First-principles data

## Ag-Cu-Sn compound Ag3Cu3Sn2 [Pmm2, orthorhombic]
PET-MAD-S 1.6 (machine-learned potential) results
E_f: 0.1 eV per atom

## AuBiSSe [R3m, rhombohedral]
PBE+D3(BJ) results
remark: doubtful
theoretical density: 7.959 g/cm³
cell parameter a: 4.214 Å
length of lattice vector c: 21.04 Å

## In2AlAsSb2 [Pm, monoclinic], biaxial ε∥ = +0.5%, (010) plane
CHGNet 0.3.0 (machine-learned potential) results
elastic strain energy: 0.175 meV per atom
mean biaxial stress (tension positive): 0.134 GPa

## Ca2ZrHfO6 [Fm-3m]
GGA-PBE results
electron band mass: 0.51 m_0

## Li2GeMoO6 [R-3]
r2SCAN meta-GGA results
harmonic mean of the directional hole effective masses: 1.949 m_0

## NbMoS4 [P-6m2]
r2SCAN meta-GGA results
electronic density of states near the Fermi level (within about 0.2 eV): 0.416 states/eV per atom

## Ag2AlGaSe4 [I-4]
PET-MAD-S 1.6 (machine-learned potential) results
Hill shear modulus: 17.86 GPa
polycrystalline Young's modulus (Hill): 48.23 GPa
elastic tensor component C11: 72.53 GPa
elastic tensor component C12: 47.29 GPa
elastic tensor component C13: 45.89 GPa
elastic tensor component C33: 62.56 GPa

## double perovskite Ba2CaIrO6
r2SCAN meta-GGA results
remark: not the ground state
max. atomic spin moment ms: 0.000 μ_B

## hafnium zirconium niobium oxide (Hf2ZrNbO8) [P-4m2, tetragonal], uniaxial [110] strain of +1.5%, laterally clamped
GGA-PBE results
remark: doubtful: the average over energy may be far from the value at the Fermi level itself, and can even change the other way
electronic density of states near the Fermi level (within about 0.4 eV): 0.259 states/eV per atom

## MgCd2SSe2 [Imm2, orthorhombic], biaxial ε∥ = -2.4%, (001) plane
HSE03 results
calculated direct gap Eg,dir: 1.929 eV

## titanium niobium aluminum carbide (TiNbAlC) [P-3m1, trigonal], uniaxial [0001] strain of -4.5%, laterally clamped
GGA-PBEsol results
calculated band gap Eg: 0.0 eV

## ordered Sn1.5Si3.5C [P3m1, trigonal]
GGA-PBE results
mean atomic volume: 22 Å3/atom

## cadmium(II) iodide (CdI2), atomically thin sheet, +2.25% in-plane biaxial strain
GGA-PBE results
conduction band minimum below the vacuum level: 4.0 eV

## MnPtGe [P63/mmc], spins ferromagnetic
GGA-PBE results
electronic density of states near the Fermi level (within about 0.4 eV): 0.611 states/eV per atom
spin polarisation in the vicinity of the Fermi level: -24.01 %
max. atomic spin moment ms: 3.530 μ_B

## rutile hafnia [P42/mnm, tetragonal]
SevenNet-0+D3(BJ) (machine-learned potential) results
E − E_anatase: -6.03 meV per atom

## magnesium cadmium zinc telluride (MgCd2ZnTe4) [Pm, monoclinic], P = 3 GPa
rSCAN results
calculated direct gap Eg,dir: 1.707 eV

## gallium aluminum arsenide (Ga2AlAs3) [Imm2, orthorhombic], uniaxial [010] strain of +3%, laterally clamped
GGA-PBEsol results
remark: without LO-TO splitting
highest optical phonon frequency at Γ: 341 cm-1

## MoSiC2 [P3m1, trigonal], uniaxial [0001] strain of -1.5%
DFT-LDA results
electronic density of states near the Fermi level (within about 0.2 eV): 0.323 states/eV per atom
average electron speed at the Fermi level: 3.405 10⁵ m/s
elastic strain energy: 3.501 meV per atom
uniaxial stress (tension positive): -6.170 GPa

## tantala (Ta2O5) [P-1, triclinic]
HSE06 hybrid DFT results
calculated band gap Eg: 3.6 eV
observed: Ta2O5 (phase not stated): band gap = 4.2 eV (300 K)

## ordered Sc0.75Al0.25N [R-3m, rhombohedral]
GGA-PBEsol results
theoretical density: 4.317 g/cm³
⟨dNN⟩: 2.176 Å
cell parameter a: 3.100 Å
length of lattice vector c: 60.41 Å
average nearest-neighbor distance at the 6-coordinate Al site: 2.114 Å

## cesium potassium manganese fluoride (CsKMnF6) [F-43m, cubic]
PBE+U results
net magnetic moment μ: 0.3 μB/atom

## InAlP2 [P-4m2], -1% biaxial strain in the (001) plane
GGA-PBE results
lowest Γ-point phonon frequency excluding acoustic modes (imaginary reported as negative): 98.93 cm-1
relative permittivity εr (electronic contribution, averaged over directions): 9.401
n_avg (long-wavelength limit, mean over directions): 3.066
observed: InAlP2 (alloy, F-43m): refractive index = 2.9251 (film, at 1735.21 nm, spectroscopic ellipsometry at 1.735 µm)

## GeSi9 [Cm], +1% uniaxial strain along [010]
GGA-PBEsol results
maximum first-shell bond length around germanium: 2.399 Å
average transverse strain: -0.223 %

## Cs2Pb2ClBr5 [Fmm2, orthorhombic], biaxial ε∥ = -2.4%, (010) plane
DFT-LDA results
electron band mass: 0.22 m_0